DFT results

PBEsol predicts that the (0001) surface of Nb2Mn (P-3m1) (5.7 Å film) (remark: doubtful) has a calculated band gap of 0.00 eV.
WC gives a (111) film of CoSi2 (about 9 Å thick, with Ta for the outermost Si) a calculated band gap of 0.00 eV.
HSE06@PBE predicts that the monoclinic HfO₂ (010) surface (#14) (slab thickness = 10.4 Å) has a calculated band gap of 3.32 eV. When bulk HfO2 (monoclinic, P21/c) is measured, the band gap is 5.8 eV.
PBEsol gives MgSiN₂ (#166) a calculated band gap of 4.04 eV. When MgSiN2 (wurtzite-type superstructure, orthorhombic, Pna21) is measured, the band gap is 5.6 eV (powder, X-ray absorption and emission spectroscopy).
HSE06@PBE predicts that the ordered Ga₀.₆Al₀.₄As (010) surface (#8) (slab thickness = 4.0 Å) has a calculated band gap of 2.36 eV. When Ga0.6Al0.4As (alloy, F-43m) is measured, the band gap is 1.92 eV (film, 296 K, band-edge photoluminescence peak energy, composition by AES).
PBE0 predicts that Rb2Sn2O3 (R-3m) has a calculated band gap of 2.32 eV.
PBEsol gives Pb4Hf2TiSnO12 (I4mm) a calculated band gap of 2.34 eV.
HSE06@PBE predicts that the GaCsS₂-mC16 (001) surface (#15) (slab thickness = 8.3 Å) has a calculated band gap of 3.61 eV.